Simulation summary

Q: What does GLLB-SC give for beta-quartz GeO2 (at a pressure of 12 GPa)?
A: The hole mass (harmonic mean over directions) is 2.855 m_e.

Q: What does PBEsol give for Ga2AlAs3 (Imm2)?
A: The hole mass (harmonic mean over directions) is 0.129 m_e.

Q: What does PBE+D4 give for ordered InSe0.5S0.5 (P-6m2)?
A: The hole mass (harmonic mean over directions) is 0.175 m_e.

Q: What does PBE give for LiLa2TaO6 (P21/c) (+2% biaxial strain in the (001) plane)?
A: The hole mass (harmonic mean over directions) is 1.991 m_e.

Task: estimate the PW91 result for NaLi2F3 (Immm).
Answer: hole mass (harmonic mean over directions) 2.309 m_e

When unstrained TiO2 (anatase, I41/amd) is measured, the hole mass is 0.8 m_e.
Q: What does PBEsol give for TiO2 (P2_1/c) (lattice fixed to that of HfO2)?
A: The hole mass (harmonic mean over directions) is 1.871 m_e.

Task: estimate the r2SCAN+D3(BJ) result for ordered W0.5Mo0.5S1.5Se0.5 (Cm) (under biaxial strain of +0.75% in the (100) plane).
Answer: hole mass (harmonic mean over directions) 0.723 m_e, energy relative to the unstrained cell 1.689 meV/atom and mean in-plane stress, positive in tension 2.049 GPa

Q: What does GLLB-SC give for Zn3WN4 (Pmc21)?
A: The hole mass (harmonic mean over directions) is 1.693 m_e.

As measured, WSe2 (single layer, P63/mmc) has a hole mass of 0.54 m_e (monolayer, film, ARPES).
Task: estimate the rev-vdW-DF2 result for 2H-WSe2.
Answer: hole mass (harmonic mean over directions) 0.899 m_e

Task: estimate the PBE result for ordered Cd0.5Zn0.5S0.125Te0.875 (Cm).
Answer: hole mass (harmonic mean over directions) 0.156 m_e

Task: estimate the LAK result for Ca2TiSnO6 (P4/mmm).
Answer: hole mass (harmonic mean over directions) 1.196 m_e

Q: What does WC give for CuAlC2O6 (R-3) (remark: doubtful)?
A: The hole mass (harmonic mean over directions) is 5.046 m_e.

Q: What does r²SCAN give for ordered Ge0.5Si0.5O2 (I-4) (remark: doubtful)?
A: The hole mass (harmonic mean over directions) is 5.259 m_e.

Task: estimate the LDA result for In2Ga3N5 (R3m).
Answer: hole mass (harmonic mean over directions) 0.213 m_e

Q: What does mBJ give for Al2BN3 (P63mc)?
A: The hole mass (harmonic mean over directions) is 0.815 m_e.

Q: What does GFN1-xTB (tight binding) give for ordered Ge0.4Si0.6 (Cm)?
A: The hole mass (harmonic mean over directions) is 0.212 m_e.